DFT results

We ran BEEF-vdW on zabuyelite (Li2CO3) (C2/c) and found that its volume is 10 Å³/atom. Experiment gives it a volume of 9.74 Å³/atom (diffraction). We ran PBE+D3 on CeOs$_4$P$_{12}$ (Im-3) and found that its formation energy is -0.7 eV/atom. When C15 HfZn$_2$ is calculated with PBE0, the spin moment of Hf is 0.57 μB. We ran PET-OMAD, harmonic, on a structure that the potential relaxed and DFT didn't on NaCl-type SrO and found that its TO phonon at Γ is 196 cm⁻¹. In experiments on it, the zone-centre TO phonon is 227 cm⁻¹. We ran r2SCAN0 on ZrPt (Cmcm) and found that its lattice constant a is 3.378 Å, its lattice constant b is 10.409 Å and its lattice constant c is 4.293 Å. We ran HSEsol on SmNbO$_4$ (C2/c) and found that its electronic permittivity is 4.31. When Mn5Si3-type Zr5Si3 (P63/mcm) is calculated with HSE06+D3, the volume is 18 Å³/atom. In experiments on it, the volume is 18.71 Å³/atom (diffraction). We ran PBE0 on NaCaB5O6(OH)6·5H2O (P-1) and found that its isotropic shear modulus is 17.6 GPa, its isotropic Young's modulus is 44.7 GPa, its isotropic Poisson's ratio is 0.272, its elastic constant C11 is 72.9 GPa, its elastic constant C12 is 14.4 GPa and its elastic constant C13 is 14.8 GPa. When pyrite-type PtSb2 (Pa-3) is calculated with r2SCAN+rVV10, the formation energy is -0.5 eV/atom. Measurements on it find a formation enthalpy of -159.6 kJ/mol (powder, high-temperature direct synthesis calorimetry). We ran DD-RSH-CAM with spin-orbit coupling on K$_2$Hg$_3$Sn$_2$S$_8$ (Aea2) (on the r2SCAN+rVV10 structure) and found that its calculated band gap is 2.8 eV. When it is measured, the band gap is 2.4 eV (α, orthorhombic). We ran r²SCAN on BiTeI (P3m1) and found that its calculated band gap is 1.6 eV. Measurements on it find a band gap of 0.38 eV (trigonal layered ambient-pressure phase). We ran GGA-PBEsol on pyrite-type RuS$_2$ (Pa-3) and found that its volume is 14 Å³/atom. Experiment gives it a volume of 14.72 Å³/atom (diffraction). When orthorhombic CsPbBr$_3$ is calculated with SCAN, the volume is 40 Å³/atom. Experimentally, CsPbBr3 (Pnma) has a volume of 39.83 Å³/atom (diffraction). When CeRhIn$_5$ (P4/mmm) is calculated with rVV10, the volume is 25 Å³/atom. When green phase BaHo$_2$CuO$_5$ is calculated with BLYP, the static dielectric constant is 24. Experiment gives it a static permittivity of 15.3 (ceramic, microwave frequency). When RbSn$_2$Br$_5$ (I4/mcm) is calculated with GGA-PBEsol, the lattice constant a is 8.224 Å and the lattice constant c is 14.824 Å. In the lab, it shows a = 8.433, c = 14.735 Å (tetragonal, (NH4)Pb2Br5 type, 295 K, neutron powder diffraction). When CsGeB$_3$O$_7$ (Pna2$_1$) (on the r2SCAN structure) is calculated with DD-r2SCANH with spin-orbit coupling, the calculated band gap is 9.2 eV. In experiments on it, the band gap is 5.76 eV. When tetragonal BiOI (P4/nmm) is calculated with r2SCANh (remark: without LO-TO splitting), the highest zone-center phonon is 461 cm-1. We ran MACE-MPA-0 (a learned potential that was trained on PBE), at its own relaxed structure and not DFT's on erlichmanite (OsS$_2$) and found that its formation energy is -0.4 eV/atom. Experimentally, it has a formation enthalpy of -35 kcal/mol, or -0.506 eV/atom (298 K). We ran RPBE on antifluorite Mg$_2$Sn (Fm-3m) and found that its lattice constant a is 6.885 Å. In the lab, it shows a = 6.784 Å (antifluorite). When K$_3$Cr$_2$P$_3$S$_{12}$ (P2$_1$/c) is calculated with RPBE (remark: it relaxed far from the starting structure; in its own antiferromagnetic order), the magnetic moment is 0.0 μB/atom. We ran r²SCAN on NiO (Fm-3m) and found that its formation energy is -1.2 eV/atom. In the lab, it shows a formation enthalpy of -244 kJ/mol, or -1.26 eV/atom (298 K). We ran revTPSS on δ-MoN (P6$_3$mc) and found that its volume is 10 Å³/atom. Experimentally, it has a volume of 10.01 Å³/atom (diffraction). When CaV$_2$O$_6$ (C2/m) is calculated with optB88-vdW, the volume is 14 Å³/atom. When Ba$_2$EuSbO$_6$ (Fm-3m) is calculated with B3LYP (remark: in its own antiferromagnetic order), the magnetic moment is 0.0 μB/atom. We ran r²SCAN on α-MgH$_2$ and found that its volume is 10 Å³/atom. As measured, it has a volume of 10.27 Å³/atom (diffraction). We ran r²SCAN on half-Heusler YPtSb and found that its lattice constant a is 6.585 Å. Measurements on it find a = 6.532 Å (powder). We ran BLYP on half-Heusler LiCdP (F-43m) and found that its lattice constant a is 6.245 Å. When it is measured, a = 6.087 Å (MgAgAs type). When beta-K$_2$SO$_4$ is calculated with HSEsol, the volume is 15 Å³/atom. In the lab, it shows a volume of 15.36 Å³/atom (200 K, diffraction). We ran AM05 on HoPt$_3$ (Pm-3m) and found that its lattice constant a is 4.039 Å. When HoPt3 (Pm-3m) is measured, a = 4.064 Å (diffraction). When huntite-type GdFe$_3$(BO$_3$)$_4$ is calculated with PBE+U, the spin moment of Gd is 6.83 μB and the spin moment of Fe is 3.95 μB. When anatase (TiO$_2$) is calculated with HSEsol, the lattice constant a is 3.740 Å and the lattice constant c is 9.498 Å. Experiment gives it a = 3.784, c = 9.515 Å (anatase).